Simulation summary

Q: What does PBE give for GaAl3B2N6 [P3m1]?
A: The computed Eg^dir is 3.468 eV.

Q: What does PBE give for CrHfN2 [P-6m2, hexagonal]?
A: The mean atomic volume is 10.1 Å3/atom.

Q: What does PET-OMat-S (machine-learned potential) give for Na3VO4 [I-42m] (at 4 GPa)?
A: The mean atomic volume is 14.4 Å3/atom.

Q: What does PBE give for GeSi2O6 [C2, monoclinic] ((010) in-plane biaxial strain of +1%) (remark: doubtful)?
A: The longest O bond length in the first coordination shell is 1.771 angstrom.

Task: estimate the PBEsol result for high tridymite (SiO2) (uniaxial strain ε = +1.2% along [11-20]).
Answer: computed Eg^dir 5.396 eV
When unstrained SiO2 (P42/mnm) is measured, the optical gap is 8.75 eV (single crystal, 290 K, optical absorption threshold).

Task: estimate the PET-MAD-S 1.6 (machine-learned potential) result for KSc2CuO4 [C2/m].
Answer: mean atomic volume 14.3 Å3/atom

Task: estimate the MACE-MPA-0 (machine-learned potential) result for AlYO3 perovskite.
Answer: ΔE relative to Pm-3m -122.2 meV per atom

Task: estimate the PBEsol result for a 2D sheet of BiMnSbTe4.
Answer: largest on-site spin moment 4.134 Bohr magnetons

Task: estimate the r²SCAN result for Cd3STe2 [Cm, monoclinic] ((001) in-plane biaxial strain of +1.2%).
Answer: me* 0.10 m0

Task: estimate the PBE result for Cu5In3O4 [C2/m, monoclinic] (10 GPa).
Answer: mass density 7.255 g/cm^3, average distance from each atom to its closest neighbor 1.993 angstrom, distance from copper to the closest atom in its first coordination shell 1.851 angstrom, longest Cu bond length in the first coordination shell 1.870 angstrom and relative volume change -21.83 %

Task: estimate the SCAN result for YLaO3 [P3m1, trigonal].
Answer: mean atomic volume 14.9 Å3/atom

Task: estimate the PBE result for Sn3ZrS6Te2 [Cm, monoclinic] ((001) in-plane biaxial strain of +2.4%).
Answer: unit cell dimension a 13.49 angstrom, b lattice parameter 8.323 angstrom, cell parameter along the c axis 7.268 angstrom, mass density 4.337 g/cm^3, average distance from each atom to its closest neighbor 2.636 angstrom and distance from zirconium to the closest atom in its first coordination shell 2.526 angstrom

Task: estimate the HSE06@PBE result for Mo4S3Se4Te [Pm, monoclinic].
Answer: computed Eg^dir 1.566 eV

Task: estimate the PET-OMAD-S (machine-learned potential) result for Tl9Sb2AsS9 [P3m1].
Answer: mean atomic volume 26.3 Å3/atom

Q: What does PBEsol give for As3Sb [Pm] (at 2 GPa)?
A: The computed band gap Eg is 0.00 eV.

Q: What does GFN1-xTB (tight binding) give for hcp Ir?
A: The B0 is 208 GPa.
When Ir (phase not stated) is measured, the bulk modulus is 355 GPa (298 K, isothermal).

Task: estimate the PBEsol result for WN [P63/mmc].
Answer: unit cell dimension a 2.831 angstrom, cell parameter along the c axis 11.49 angstrom, mass density 16.47 g/cm^3, average distance from each atom to its closest neighbor 2.158 angstrom, distance from tungsten to the closest atom in its first coordination shell 2.140 angstrom and longest W bond length in the first coordination shell 2.214 angstrom
Experimentally, WN (hexagonal, P-6m2) has a density of 15940 kg/m³.

Task: estimate the HSE06@PBE result for SnGe3Si2N8 [Pm, monoclinic] (uniaxial strain ε = -1.6% along [010]).
Answer: computed band gap Eg 3.60 eV

Q: What does WC+SOC give for CsCl-type HgLa?
A: The density of states N(E) averaged over approximately EF ± 0.2 eV is 1.352 states/eV per atom and the mean Fermi speed is 3.340 10⁵ m/s.

Task: estimate the rVV10 result for GeBi2S2Te2 [R3m, rhombohedral] (0.5 GPa).
Answer: unit cell dimension a 4.190 angstrom, cell parameter along the c axis 39.54 angstrom, mass density 6.711 g/cm^3, average distance from each atom to its closest neighbor 2.889 angstrom, distance from tellurium to the closest atom in its first coordination shell 3.122 angstrom and longest Te bond length in the first coordination shell 3.179 angstrom

Task: estimate the MACE-MPA-0 (machine-learned potential) result for NiCoK2F6 [P4/mmm, tetragonal] ((001) in-plane biaxial strain of +0.5%).
Answer: E_strain 0.255 meV per atom and direction-averaged in-plane stress σip (positive for tension) 0.574 GPa

Task: estimate the MACE-MPA-0 (machine-learned potential) result for TaTiO4 [Cmmm] (+1.5% biaxial strain in the (100) plane).
Answer: E_strain 5.821 meV per atom and direction-averaged in-plane stress σip (positive for tension) 5.204 GPa

Q: What does PBE0@PBE give for Ge3Si3N8 [Imm2, orthorhombic] (uniaxial strain ε = +2.25% along [100])?
A: The computed band gap Eg is 3.85 eV.

Task: estimate the MACE-MPA-0 (machine-learned potential) result for Ca5OS4 [I4/mmm, tetragonal].
Answer: c44 32.89 GPa